DFT results

At the PBE level, monoclinic ordered Hf0.5Ti0.5Si2 (P21/m) (remark: doubtful: it includes the strain energy of another functional's geometry) shows a ΔE_f of -0.5 eV per atom.
At the r2SCAN+D3(BJ) level, monoclinic W4As4I3Br (Pm) shows a ΔE_f of 0.1 eV per atom.
At the LDA level, monoclinic SnGe2N4 (P21/m) shows a ΔE_f of -0.3 eV per atom.
According to PBEsol, PdPt3Ge4 (Pm) has a ΔE_f of -0.5 eV per atom.
At the r2SCAN+D3(BJ)-ATM level, triclinic TiSnGeSiO8 (P1) (remark: doubtful: it includes the strain energy of another functional's geometry) shows a ΔE_f of -2.3 eV per atom.
As measured, LaNi5 (P6/mmm) has a formation enthalpy of -161.4 kJ/mol, or -0.2788 eV/atom (298 K, Al solution calorimetry). According to SCAN, CaCu5-type lanthanum pentanickel (P6/mmm) (remark: doubtful: it includes the strain energy of another functional's geometry) has a ΔE_f of -0.2 eV per atom.
According to r2SCAN+D3(BJ)-ATM, monoclinic TiSnS2Se2 (Pm) has a ΔE_f of -0.9 eV per atom.
At the PBE+D3 level, a 2D sheet of monoclinic AgGaBr4 (C2/m) (layer number N = 1) (remark: doubtful: it includes the strain energy of another functional's geometry) shows a ΔE_f of -0.7 eV per atom.
At the PBE level, beta-pyrochlore CsW2O6 shows a ΔE_f of -2.2 eV per atom.
At the r2SCAN level, monoclinic Zr2Nb3Si2N3 (Cm) (remark: doubtful: it includes the strain energy of another functional's geometry) shows a ΔE_f of -1.0 eV per atom.
At the LAK level, In3Ga3AsSb5 (Cm) (remark: doubtful: it includes the strain energy of another functional's geometry) shows a ΔE_f of -0.3 eV per atom.
According to PET-MAD-S 1.6 (machine-learned potential), orthorhombic potassium triselenide (Cmc21) has a ΔE_f of -1.0 eV per atom.
At the PBEsol level, monoclinic Si2GeC (Pm) (remark: doubtful: it includes the strain energy of another functional's geometry) shows a ΔE_f of 0.3 eV per atom.
At the PET-OMat-S (machine-learned potential) level, orthorhombic W4Ag (Fmmm) shows a ΔE_f of 0.3 eV per atom.
According to PBEsol, rhombohedral ordered Sc0.5In0.5N (R-3m) has a ΔE_f of -0.9 eV per atom.
According to r2SCAN, monoclinic ordered PdGe0.5Si0.5 (P21) (remark: doubtful: it includes the strain energy of another functional's geometry) has a ΔE_f of -0.3 eV per atom.
According to PBEsol, cubic ordered AlAs0.75P0.25 (P-43m) (remark: doubtful: it includes the strain energy of another functional's geometry) has a ΔE_f of -0.5 eV per atom.
At the PBEsol level, orthorhombic ZrPtSi2 (Pmc21) shows a ΔE_f of -0.7 eV per atom.
At the MACE-MPA-0 (machine-learned potential) level, orthorhombic ScVAlAs (Pmn21) shows a ΔE_f of -0.5 eV per atom.
According to MACE-MPA-0 (machine-learned potential), orthorhombic Ti2NbVSi8 (C222) has a ΔE_f of -0.5 eV per atom.
In the lab, PbTiO3 (tetragonal, P4mm) shows a formation enthalpy of -1145.2 kJ/mol (298 K). According to PBE, PbTiO3 (I4/mcm) has a ΔE_f of -2.3 eV per atom.
According to PBE, monoclinic Pb4S2SeTe (P2/m) has a ΔE_f of -0.5 eV per atom.
In the lab, PtSi (Pnma) shows a formation enthalpy of -120 kJ/mol (298.15 K). At the PBE level, orthorhombic PtSi (Pnma) shows a ΔE_f of -0.7 eV per atom.
According to PBEsol, In3GaTe4 (P-1) has a ΔE_f of -0.3 eV per atom.